DFT results

| Formula | Symmetry | System | Method | Remark | Result | measured |
|---|---|---|---|---|---|---|
| LiZn$_{2}$AlSe$_{4}$ | I$\bar{4}$2m | - | r2SCAN meta-GGA | - | density ρ 4.37 g/cm3; energy relative to competing phases 6 meV per atom; crystal binding energy relative to isolated atoms 3.33 eV/atom | - |
| nickel chromite (NiCr$_{2}$O$_{4}$) | I4$_{1}$md | - | r2SCAN meta-GGA | - | density ρ 5.28 g/cm3; energy relative to competing phases 30 meV per atom; crystal binding energy relative to isolated atoms 5.32 eV/atom | NiCr2O4 (spinel, Fd-3m): density 5.27 g/cm³ |
| Ir32In15SiB32 | C2/m | - | r2SCAN meta-GGA | - | density ρ 13.66 g/cm3; energy relative to competing phases 38 meV per atom; crystal binding energy relative to isolated atoms 6.03 eV/atom; D(E$_{F}$) 0.41 per eV per atom | - |
| selenium hexafluoride (SeF$_{6}$) | R$\bar{3}$ | - | HSE06+D3 | - | total magnetic moment per atom 0.00 μ_B/atom | - |
| Tl$_{7}$AgTi$_{8}$W$_{8}$O$_{40}$F$_{8}$ | Cm | (100)-oriented surface | r2SCAN meta-GGA | perhaps lowered by a distortion | surface energy σ 0.70 J/m² | - |
| nickel monoxide (NiO) | Fm$\bar{3}$m | - | r2SCAN+rVV10 | - | modulus of rigidity 103 GPa; E-modulus 267 GPa | shear modulus 84 GPa (298 K, fully dense), Young's modulus 231.9 GPa (single crystal, 298 K) |
| LaGaTe$_{2}$ | Cmcm | (010)-oriented surface | r2SCAN+rVV10 | - | WF 4.33 eV | - |
| In$_{3}$AsP$_{2}$ | Cc | As on the In site (AsIn) | the study of a defect in DD-RSH-CAM (with r2SCAN+rVV10's lattice and size correction) | - | donor level below the CBM (DD-RSH-CAM) 0.16 eV; deepest defect level from the nearest band edge (DD-RSH-CAM) 0.45 eV | - |
| ordered Hf$_{0.5}$Zr$_{0.5}$C | P4/mmm | isolated Al solute atom | r2SCAN meta-GGA | - | solution energy of Al 2.02 eV; dissolution energy of aluminum at saturation 2.54 eV; ΔV per Al atom -4.9 Å³ | - |
| AgCuAl$_{2}$Te$_{2}$Se$_{2}$ | C2 | - | r2SCAN+rVV10 | - | mean atomic volume 25.6 A^3/atom | - |
| LiMoN$_{2}$ | P6$_{3}$/mmc | neutral N monovacancy (VN) | r2SCAN meta-GGA | - | total magnetic moment change ΔM upon vacancy formation -3.28 Bohr magnetons | - |
| ordered RuSe$_{0.5}$S$_{1.5}$ | P2$_{1}$ | vanadium atom occupying a Ru lattice site | r2SCAN, against HSE06's band edges | - | donor level below the CBM 0.79 eV; deepest defect energy level (above the VBM or below the CBM, whichever is closer) 0.71 eV | - |
| SrNi$_{4}$Sn$_{2}$ | I4/mcm | (310)-oriented surface, spin polarisation off | DFT (PBEsol) | - | surface energy σ 1.17 J/m² | - |
| Y$_{2}$PtGa$_{3}$ | Cm | - | r2SCAN meta-GGA | - | incompressibility 98 GPa | - |
| CdGa$_{2}$SnAs$_{4}$ | I$\bar{4}$2m | - | PBEsol-1/2 | - | difference between the minimum direct gap and the fundamental gap in PBEsol-1/2 0.00 eV | - |
| Mo2Co | I4/mcm | - | r2SCAN meta-GGA | - | total magnetic moment per atom 0.00 μ_B/atom | - |